Q: What does DFT-r2SCAN give for Tl₃Al₂F₉ (R3m)?
A: The volume is 15.9 Å³/atom.

Q: What does DFT-r2SCAN give for LiCu₄FeO₈ (C2/m)?
A: The volume is 9.7 Å³/atom.

Task: estimate the DFT-PBE result for cubic spinel LiMn₂O₄.
Answer: formation energy -1.85 eV/atom
When it is measured, the formation enthalpy is -1381 kJ/mol (298 K).

Task: estimate the DFT-r2SCAN result for ZrCoGe (Pnma).
Answer: density 7.90 g/cm³, energy above competing phases -54 meV/atom, cohesive energy 5.45 eV/atom and states at Fermi level 0.64 per eV per atom

Task: estimate the an independent-particle absorption spectrum (r2SCAN+rVV10, shifted to HSE06's gap) result for HfSe2S (P21/m) (gap: HSE06, wavelength: 589, thickness: 500).
Answer: calculated height of the onset of absorption above the band gap 0.51 eV, refractive index at 589 nm 3.50 and birefringence at 589 nm 1.381

Task: estimate the DFT-HSE06 result for Sr₃MgPbSn (Pmc2₁).
Answer: calculated band gap 0.21 eV

Task: estimate the DFT-PBE result for LaPtSb (F-43m).
Answer: net magnetic moment 0.00 μB/atom

Task: estimate the DFT-r2SCAN result for ordered K₀.₂₅Li₀.₇₅Br (P6₃mc).
Answer: volume 30.1 Å³/atom

Task: estimate the DFT-r2SCAN result for MnGaAlTe₄ (I-4).
Answer: calculated band gap 1.00 eV

Task: estimate the DFT-PBE result for CuAuI₄ (P2/c).
Answer: density 5.32 g/cm³, energy above competing phases 4 meV/atom, cohesive energy 2.06 eV/atom and states at Fermi level 0.19 per eV per atom

Q: What does DFT-r2SCAN give for BaTaPN₄ (I-4)?
A: The density is 5.42 g/cm³, the energy above competing phases is -4 meV/atom and the cohesive energy is 5.85 eV/atom.

Task: estimate the DFT-r2SCAN result for BaHSeI (C2/m).
Answer: volume 35.8 Å³/atom